Compound  Symmetry  Case  experimental value  Functional  Remark  Result
MgBePb<sub>2</sub>As<sub>4</sub>  I-4  -  -  SOGGA11  -  cell volume per atom 25.9 A^3/atom
LaS<sub>2</sub>  C2/m  -  -  HSE12  -  min. optical phonon freq. at Γ (imag. as negative) 71.75 cm-1
ordered SnS<sub>0.5</sub>Se<sub>1.5</sub>  C2  -  -  PET-OMat-S (machine-learned potential)  -  shear modulus (VRH average) 5.87 GPa; isotropic Young's modulus in the Voigt–Reuss–Hill (VRH) scheme 14.57 GPa; Poisson's ratio (Hill) 0.240; longitudinal acoustic velocity (polycrystalline average) 2.028 km/s; polycrystalline shear wave velocity 1.186 km/s; Debye temperature (elastic) 121.4 K
TaV<sub>3</sub>N<sub>4</sub>  Cmm2  -  -  PBEsol+DMFT  -  calculated E<sub>g</sub> 0.00 eV
β-ZrMo<sub>2</sub>O<sub>8</sub>  -  -  -  DFT-r2SCAN  without LO-TO splitting  highest-frequency Γ mode without LO–TO splitting 1026 cm-1
InGa2Al3As4Sb2  Cm  -3% uniaxial strain along [100]  -  PET-OMAD-S (machine-learned potential)  -  ΔE vs. the undeformed cell 5.828 meV atom⁻¹; stress along the uniaxial loading direction (positive for tension) -2.401 GPa
Mo<sub>3</sub>B<sub>4</sub>  Immm  on the lattice of Ta3B4  -  DFT-r2SCAN  -  min. optical phonon freq. at Γ (imag. as negative) -65.63 cm-1
VPd  P4/mmm  -  -  DFT-HSE06  -  DOS near E<sub>F</sub> (about ±0.2 eV) 0.646 states/eV per atom; average Fermi velocity 5.341 10⁵ m/s; shear modulus (VRH average) 100.4 GPa; isotropic Young's modulus in the Voigt–Reuss–Hill (VRH) scheme 261.5 GPa; single-crystal elastic constant C11 456.4 GPa; single-crystal elastic constant C12 60.29 GPa
CdPbF<sub>6</sub>  R-3  +3% biaxial strain in the (0001) plane, other dimensions held  -  LAK  -  calculated smallest direct gap 3.081 eV
CsCdAs  C2/m  -  -  PET-MAD-S 1.6 (machine-learned potential)  doubtful: it relaxed to a cell whose proportions differ from the given one's by over 8%  cell volume per atom 37.5 A^3/atom
MgNiSb  F-43m  on the lattice of InNiSb  -  DFT (LDA)  -  net magnetic moment μ 0.00 μB per atom
Ca2HgPb  Fm-3m  -  -  MACE-MPA-0 (machine-learned potential)  -  formation energy -0.60 eV per atom
In<sub>3</sub>P<sub>2</sub>As  P-3m1  +1% uniaxial strain along [0001]  -  optB88-vdW  -  cell volume per atom 22.4 A^3/atom
MgCd<sub>2</sub>ZnO<sub>4</sub>  Amm2  -  -  PET-OMat-S (machine-learned potential)  -  bulk modulus B 105 GPa
HgIn<sub>4</sub>Sb<sub>4</sub>S  R3m  -  -  DFT-r2SCAN  -  cell volume per atom 33.6 A^3/atom
Sn2Pb2S2TeSe  Pm  -  -  v2-sregTM  -  electron effective mass 0.28 m_0
RbAgC<sub>2</sub>  P4/mmm  -  -  AFQMC  -  atomization energy per atom 4.363 eV per atom
vacancy-ordered double perovskite Rb<sub>2</sub>TeBr<sub>6</sub>  -  -  -  DFT-r2SCAN  without LO-TO splitting  highest-frequency Γ mode without LO–TO splitting 193 cm-1
BaHfSbP  Cm  -  -  DFT-PBEsol  -  longitudinal acoustic velocity (polycrystalline average) 3.816 km/s; polycrystalline shear wave velocity 2.107 km/s; Debye temperature (elastic) 232.8 K
TaPd<sub>2</sub>Ni  P4/mmm  -3.6% biaxial strain in the (001) plane  -  PET-OMat-S (machine-learned potential)  -  min. optical phonon freq. at Γ (imag. as negative) 81.77 cm-1
BaZrO<sub>3</sub>  I4/mcm  -  BaZrO3 (perovskite, Pm-3m): band gap = 5.0 eV (powder, optical spectroscopy)  evGW0@r2SCAN  -  calculated E<sub>g</sub> 5.00 eV
Ti<sub>2</sub>Fe<sub>3</sub>S<sub>4</sub>  Cm  -  -  DFT-r2SCAN  doubtful  calculated density 4.600 g/cm^3; ⟨d<sub>NN</sub>⟩ 2.369 angstrom; cell length a 12.78 angstrom; length of lattice vector b 3.388 angstrom; unit cell dimension c 9.008 angstrom; angle β between the conventional lattice vectors a and c 133.5 degrees
orthorhombic SiS<sub>2</sub>  Ibam  -  volume = 24.96 Å³/atom (diffraction)  PET-OMAD-S+D3(BJ) (machine-learned potential)  -  cell volume per atom 22.2 A^3/atom
ZrNi<sub>2</sub>B<sub>2</sub>  I4/mmm  -  -  DFT-PBEsol  -  bulk modulus B 250 GPa
CaIrMnSi<sub>2</sub>  I-4m2  -  -  DFT-r2SCAN  -  cell volume per atom 16.5 A^3/atom
Zr4Mo4Al3Ga  Amm2  -2.4% biaxial strain in the (001) plane  -  DFT-r2SCAN  -  longest Ga bond length in the first coordination shell 2.878 angstrom; out-of-plane strain normal to (001) 1.831 %
TaMo8  I4/mmm  at 4.5 GPa  -  EAM (force field)  without LO-TO splitting  highest-frequency Γ mode without LO–TO splitting 259 cm-1
WTaCu<sub>2</sub>  P-6m2  -  -  TM  -  formation energy 0.39 eV per atom
BaTiF6  R-3m  +2.4% uniaxial strain along [11-20]  -  G0W0+BSE  -  lowest direct exciton binding energy 3.067 eV; E<sub>opt</sub> (first bright exciton) 6.220 eV; refractive index n at 589 nm with electron-hole interaction 1.604
SnCSi<sub>3</sub>  Cm  -  -  DFT-r2SCAN  -  calculated E<sub>g</sub> 0.00 eV
Ti<sub>3</sub>Si<sub>2</sub>  P4/mbm  -  -  DFT-r2SCAN  -  electrical resistivity at 300 K 31.6 micro-ohm cm
Re<sub>4</sub>S<sub>4</sub>Te<sub>3</sub>Se  R3m  +1% biaxial strain in the (0001) plane, other dimensions held  -  DFT (LDA)  -  DOS near E<sub>F</sub> (about ±0.4 eV) 0.157 states/eV per atom; ΔE vs. the undeformed cell 2.545 meV atom⁻¹; average in-plane stress (tensile positive) 2.104 GPa